Computed values

Q: What does r²SCAN+rVV10 give for polar o-ZrO2 with 6.25% of the cations replaced by Ba and 3.12% of the O sites left vacant as compensation ((111) film, biaxial strain ε = +2%, one quasi-random cation arrangement in a Zr30Ba2O62 cell) (remark: not checked against measurements; the polar phase is strongly distorted)?
A: The a-axis lattice constant is 5.309 angstrom, the unit-cell edge b is 5.106 angstrom and the c is 5.181 angstrom.

Task: estimate the r²SCAN result for TaN (P-62m).
Answer: cell parameter a 5.201 angstrom and lattice constant c 2.909 angstrom
In experiments on TaN (P-62m), a = 5.191, c = 2.906 Å (ε, hexagonal).

Q: What does LDA give for wz-ZnO with a cation-site Cd concentration of 25% ((0001) film, biaxial strain ε = +2%, one quasi-random cation arrangement in a Zn36Cd12O48 cell) (remark: not checked against measurements)?
A: The a-axis lattice constant is 3.344 angstrom and the c is 5.131 angstrom.

Q: What does r²SCAN give for Ti6Si2B (P-62m, no. 189)?
A: The cell parameter a is 6.771 angstrom and the lattice constant c is 3.305 angstrom.
Measurements on it find a = 6.803, c = 3.337 Å (polycrystal, 295 K, X-ray diffraction).

Task: estimate the PBEsol result for rutile-phase TiO2 containing 1 Ba and 2 Ta in place of Ti atoms per 16 formula units (space group P1, lowest-energy configuration sampled, fully relaxed at zero pressure, a ≤ b in the parent rutile frame) (remark: not checked against measurements; the rutile cell is partly reconstructed; the rutile cell can't hold a distortion that may lower it).
Answer: a-axis lattice constant 4.690 angstrom, cell parameter along the b axis 4.710 angstrom, lattice constant c 3.037 angstrom, unit-cell volume per formula unit (V/Z) 33.50 Å^3 and largest cell-angle deviation Δθ_max from 90° 2.5 °

Task: estimate the LDA result for polar o-Hf0.5Zr0.5O2 with 12.5% of the cations replaced by Nd and 3.12% of the O sites left vacant as compensation (fully relaxed Hf14Zr14Nd4O62 supercell, one special quasi-random structure) (remark: not checked against measurements).
Answer: a-axis lattice constant 5.222 angstrom, unit-cell edge b 5.057 angstrom and c 5.104 angstrom

Task: estimate the r²SCAN result for In5IrLa (P4/mmm, no. 123).
Answer: cell parameter a 4.716 angstrom and lattice constant c 7.626 angstrom
In the lab, it shows a = 4.69 Å (single crystal, single-crystal X-ray diffraction).

Q: What does r²SCAN+rVV10 give for polar o-ZrO2 with 3.12% of the cations replaced by Mg and 1.56% of the O sites left vacant as compensation ((001) film, biaxial strain ε = +2%, one quasi-random cation arrangement in a Zr31MgO63 cell) (remark: not checked against measurements)?
A: The a-axis lattice constant is 5.367 angstrom, the unit-cell edge b is 5.160 angstrom and the c is 5.037 angstrom.